Computed values

Formula	Space group	Case	experimental value	Method	Remark	Result
In2AlBi3	P3m1	-	-	MACE-MPA-0 (machine-learned potential)	-	atomic volume 37.2 Å3/atom
ordered Ge₀.₅Si₀.₅O₂	P2₁	under biaxial strain of -3.6% in the (100) plane	-	PBE	-	energy difference ΔE with respect to the unstrained lattice 7.214 meV atom⁻¹; direction-averaged in-plane stress σ_ip (positive for tension) -1.975 GPa
FeMnSSe	R3m	-	-	vdW-DF	-	total magnetic moment per atom 1.25 μB per atom
fcc Ir	Fm3̄m	-	shear modulus = 210 GPa (fcc, 298 K, annealed), Young's modulus = 528 GPa, C11 = 580 GPa (fcc, 298 K), C12 = 242 GPa (single crystal, 300 K)	PBE	-	electronic density of states near the Fermi level (within about 0.2 eV) 0.890 states/eV per atom; average Fermi velocity 8.089 10⁵ m/s; shear modulus (VRH average) 212.8 GPa; Hill-averaged Young's modulus 530.5 GPa; C11 560.1 GPa; C12 242.6 GPa
Cu₂SnPAs	P4mm	-	-	PET-OMat-S (machine-learned potential)	without LO-TO splitting	highest-frequency Γ mode without LO–TO splitting 218 1/cm
FePt	R3̄m	-	FePt (CuAuI type, P4/mmm): ordered moment = 2.8 μB (for Fe, 300 K, atomically ordered)	PBEsol	-	electronic density of states near the Fermi level (within about 0.2 eV) 0.770 states/eV per atom; average Fermi velocity 4.400 10⁵ m/s; electron spin polarization in an energy window around E_F -49.51 %; maximum atom-resolved spin moment 2.842 μ_B
LiAgF₂	P4/mmm	-	-	SevenNet-0 (machine-learned potential)	-	atomic volume 13.7 Å3/atom
HfZrTiSe₆	P3m1	-	-	PBE	doubtful	electronic density of states near the Fermi level (within about 0.2 eV) 0.452 states/eV per atom
S	P3121	at 1.5 GPa	-	PBE+D3	-	lowest Γ-point phonon frequency excluding acoustic modes (imaginary reported as negative) 148.6 1/cm
SnO2	P3221	-	-	PBEsol	doubtful	directionally averaged hole effective mass (harmonic mean) 3.904 m₀
Fe₃Co₂Pt	P4/mmm	-	-	PBEsol	-	ΔH_f -0.04 eV atom⁻¹
TaRuRhCo	Pmmm	-	-	PET-OMat-S (machine-learned potential)	-	ΔH_f -0.32 eV atom⁻¹
BeSeO₄	I4̄	-	-	PBEsol	doubtful	mean bond length between the Se site and its 4 nearest neighbours 1.661 Å
InGa2As3	I-4m2	-1.2% biaxial strain in the (001) plane	-	GFN1-xTB (tight binding)	-	atomic volume 24.3 Å3/atom
HfGePbO6	P2	-	-	PBEsol	-	electron band mass 1.30 m₀
CaCo₂Ge₂	I4/mmm	-	-	LDA	-	atomic volume 15.3 Å3/atom
SnSiO4	F-43m	-	-	rigid-ion Morse (force field)	-	bulk modulus B 98 GPa
ZnAl₂O₄ spinel	-	under biaxial strain of -3% in the (001) plane	-	revPBE	-	electron band mass 0.35 m₀
Ba₂SnTiO₆	Pmm2	-	-	SevenNet-l3i5 (machine-learned potential)	-	ΔH_f -2.64 eV atom⁻¹
MoGeSi	I4mm	-	-	PBEsol	-	atomic volume 14.1 Å3/atom
WSSe	-	nanosheet, biaxial strain ε_∥ = -1.2%	-	Stillinger-Weber (force field)	without LO-TO splitting	highest-frequency Γ mode without LO–TO splitting 482 1/cm
Ga3AlO6	R3	+2% biaxial strain in the (0001) plane	-	PBE	-	ε_zz (z normal to the (0001) plane) -1.272 %
L21 Ru₂FeSi	-	-	-	PBE	doubtful	electronic density of states near the Fermi level (within about 0.2 eV) 0.659 states/eV per atom
K₂TaNbO₆	C2	-	-	SevenNet-l3i5 (machine-learned potential)	-	atomic volume 16.5 Å3/atom